Simulation summary

RbK2Mn2F7 (I4/mmm), (001) in-plane biaxial strain of +1.5%, no out-of-plane cell relaxation
functional: r2SCAN
remark: not the ground state; without LO-TO splitting
maximum zone-center phonon frequency (no LO-TO splitting): 407 cm^-1

NiCl2 (nickel chloride), two-dimensional structure
functional: PBE+U
remark: without LO-TO splitting
maximum zone-center phonon frequency (no LO-TO splitting): 286 cm^-1

ordered ZnSe0.5Te0.5 (P-4m2)
functional: LDA
remark: without LO-TO splitting
maximum zone-center phonon frequency (no LO-TO splitting): 206 cm^-1

Mn2GaAl2Ge (P4mm)
functional: MACE-MPA-0 (machine-learned potential)
remark: without LO-TO splitting
maximum zone-center phonon frequency (no LO-TO splitting): 302 cm^-1

rock-salt ZrN (Fm-3m), +2.25% uniaxial strain along [001], other dimensions held
functional: rev-vdW-DF2
remark: without LO-TO splitting
maximum zone-center phonon frequency (no LO-TO splitting): 490 cm^-1

ZrSiC2 (P6_3mc), uniaxial strain ∥ [0001]: -2.25%, transverse dimensions constant
functional: r2SCAN
remark: without LO-TO splitting
maximum zone-center phonon frequency (no LO-TO splitting): 858 cm^-1

InScSi2O7 (C2)
functional: PBE
remark: without LO-TO splitting
maximum zone-center phonon frequency (no LO-TO splitting): 1100 cm^-1

ordered Mg0.5Hg0.5Se0.5Te0.5 (R3m)
functional: PBE
remark: without LO-TO splitting
maximum zone-center phonon frequency (no LO-TO splitting): 232 cm^-1

ordered NiSi0.75Ge0.25 (Pm)
functional: GFN1-xTB (tight binding)
remark: doubtful: it relaxed to a cell whose proportions differ from the given one's by over 8%; without LO-TO splitting
maximum zone-center phonon frequency (no LO-TO splitting): 295 cm^-1

B2 ruthenium aluminide, fixed RuGa cell
functional: PBEsol
remark: without LO-TO splitting
maximum zone-center phonon frequency (no LO-TO splitting): 314 cm^-1

LaScO3 (lanthanum scandate) (P6_3/mmc), uniaxial strain ε = +1% along [0001]
functional: PBEsol
remark: without LO-TO splitting
maximum zone-center phonon frequency (no LO-TO splitting): 675 cm^-1

GaBAs2 (R3m), fixed GaBP2 cell
functional: PBE
remark: without LO-TO splitting
maximum zone-center phonon frequency (no LO-TO splitting): 711 cm^-1

Al2SeS (P-6m2)
functional: LDA
remark: without LO-TO splitting
maximum zone-center phonon frequency (no LO-TO splitting): 493 cm^-1

ordered AlSb0.25As0.75 (Pmm2)
functional: GFN1-xTB (tight binding)
remark: without LO-TO splitting
maximum zone-center phonon frequency (no LO-TO splitting): 358 cm^-1

SnPtSe2S2, two-dimensional structure, strained +1.5% along both in-plane axes
functional: MACE-MPA-0+D3(BJ) (machine-learned potential)
remark: without LO-TO splitting
maximum zone-center phonon frequency (no LO-TO splitting): 308 cm^-1

CuPt-ordered InP0.5As0.5 (R3m), ε_biax = +3% in the (0001) plane
functional: PW91
remark: without LO-TO splitting
maximum zone-center phonon frequency (no LO-TO splitting): 286 cm^-1

Ga2Al2P3As (Pm), +3.6% biaxial strain in the (100) plane, other dimensions held
functional: PBEsol
remark: without LO-TO splitting
maximum zone-center phonon frequency (no LO-TO splitting): 387 cm^-1

KH2PO3S (Cm), ε_biax = +0.5% in the (010) plane
functional: PBEsol
remark: without LO-TO splitting
maximum zone-center phonon frequency (no LO-TO splitting): 2272 cm^-1

4H-SiC (P63mc), +1% uniaxial strain along [11-20]
functional: PBEsol
remark: without LO-TO splitting
maximum zone-center phonon frequency (no LO-TO splitting): 904 cm^-1
expt.: unstrained SiC (3C (zinc blende), F-43m): highest zone-centre phonon 797.5 cm⁻¹ (292 K, FTIR reflectance)

Ho2O2S (holmium oxysulfide) (P-3m1)
functional: MACE-MPA-0 (machine-learned potential)
remark: without LO-TO splitting
maximum zone-center phonon frequency (no LO-TO splitting): 438 cm^-1

zinc-blende ZnO
functional: LDA
remark: without LO-TO splitting
maximum zone-center phonon frequency (no LO-TO splitting): 426 cm^-1
expt.: ZnO (P63mc): highest zone-centre phonon 551.7 cm⁻¹ (single crystal, 10 K, inelastic neutron scattering)

KLaFeTaO6 (P4mm)
functional: MACE-MPA-0 (machine-learned potential)
remark: not the ground state; without LO-TO splitting
maximum zone-center phonon frequency (no LO-TO splitting): 724 cm^-1

ordered Sn0.5Ge0.25Si0.25 (Pmm2)
functional: MACE-MPA-0 (machine-learned potential)
remark: without LO-TO splitting
maximum zone-center phonon frequency (no LO-TO splitting): 291 cm^-1

zircon-type BTaO4
functional: r2SCAN+D3(BJ)
remark: without LO-TO splitting
maximum zone-center phonon frequency (no LO-TO splitting): 1011 cm^-1

InHF2 (P4/mmm)
functional: PBE
remark: without LO-TO splitting
maximum zone-center phonon frequency (no LO-TO splitting): 1724 cm^-1

BaTiO3 (barium titanate) (Amm2), ε_biax = +1.5% in the (010) plane
functional: PBEsol
remark: without LO-TO splitting
maximum zone-center phonon frequency (no LO-TO splitting): 528 cm^-1
expt.: unstrained BaTiO3 (Amm2): highest zone-centre phonon 532 cm⁻¹ (Raman scattering)

GaAlN2 (P3m1)
functional: PBEsol
remark: without LO-TO splitting
maximum zone-center phonon frequency (no LO-TO splitting): 767 cm^-1

PbSb2Te4, two-dimensional structure
functional: PBEsol
remark: without LO-TO splitting
maximum zone-center phonon frequency (no LO-TO splitting): 168 cm^-1

NbTi2Al6 (C222)
functional: MACE-MPA-0 (machine-learned potential)
remark: without LO-TO splitting
maximum zone-center phonon frequency (no LO-TO splitting): 322 cm^-1

Ta2HfNbCo6Al2 (P3m1)
functional: MACE-MPA-0 (machine-learned potential)
remark: without LO-TO splitting
maximum zone-center phonon frequency (no LO-TO splitting): 407 cm^-1

Al3GaO6 (Cm)
functional: PET-MAD-S 1.6 (machine-learned potential)
remark: without LO-TO splitting
maximum zone-center phonon frequency (no LO-TO splitting): 814 cm^-1

PbSiBi2 (R3m)
functional: PET-OMat-S (machine-learned potential)
remark: without LO-TO splitting
maximum zone-center phonon frequency (no LO-TO splitting): 215 cm^-1